DFT results

Task: estimate the WC result for Li8HfO6 (space group R-3).
Answer: volume 9.0 A^3/atom

Q: What does SevenNet-l3i5 (machine-learned potential) give for ZrWC2 (space group P-6m2)?
A: The volume is 12.1 A^3/atom.

In the lab, BAs (F-43m) shows a volume of 13.63 Å³/atom (diffraction).
Q: What does r2SCAN+rVV10 give for cubic BAs (space group F-43m)?
A: The volume is 13.6 A^3/atom.

Q: What does DFT (PBEsol) give for SnGe2Si3N8 (space group Pm) (+1.2% equibiaxial strain in (001))?
A: The volume is 12.1 A^3/atom.

Q: What does DFT (r2SCAN) give for HfZr3O8 (space group P-4m2)?
A: The volume is 11.2 A^3/atom.

Task: estimate the DFT (PBEsol) result for ScInAl2O6 (space group R32) (R32 ordering, 0% unlike pairs).
Answer: volume 10.3 A^3/atom

Measurements on unstrained TaV2 (Fd-3m) find a volume of 15.29 Å³/atom (diffraction).
Task: estimate the DFT (r2SCAN) result for C15 TaV2 (uniaxial strain ∥ [001]: -1%).
Answer: volume 14.9 A^3/atom

Task: estimate the MACE-MPA-0 (machine-learned potential) result for Mg2TiSiO6 (space group R3) (uniaxial strain ∥ [0001]: +3%).
Answer: volume 10.0 A^3/atom

Experiment gives unstrained AgBr (Fm-3m) a volume of 24.04 Å³/atom (diffraction).
Q: What does DFT (r2SCAN) give for rock-salt AgBr (space group Fm-3m) (+0.5% equibiaxial strain in (111))?
A: The volume is 24.2 A^3/atom.

Q: What does DFT (LDA) give for RbKO (space group P4/nmm)?
A: The volume is 21.3 A^3/atom.

Q: What does PBE+U give for GdRuCo3B (space group P6/mmm)?
A: The volume is 12.9 A^3/atom.

Q: What does MACE-MPA-0+D3(BJ) (machine-learned potential) give for MgZn2In2O6 (space group R3m)?
A: The volume is 13.0 A^3/atom.

Q: What does GFN1-xTB (tight binding) give for SiGe (space group Cm)?
A: The volume is 23.1 A^3/atom.

Task: estimate the rigid-ion Morse (force field) result for SrCaSn2O6 (space group Imm2).
Answer: volume 12.9 A^3/atom

Measurements on ZnS (P63mc) find a volume of 19.76 Å³/atom (10-layer polytype, diffraction).
Q: What does DFT (LDA) give for 10H-ZnS (space group P63mc) (initial structure: P63mc)?
A: The volume is 18.4 A^3/atom.

Measurements on CoSi2 (Fm-3m) at ambient pressure find a volume of 12.87 Å³/atom (diffraction).
Task: estimate the CHGNet 0.3.0 (machine-learned potential) result for fluorite-type CoSi2 (space group Fm-3m) (at 6 GPa).
Answer: volume 12.4 A^3/atom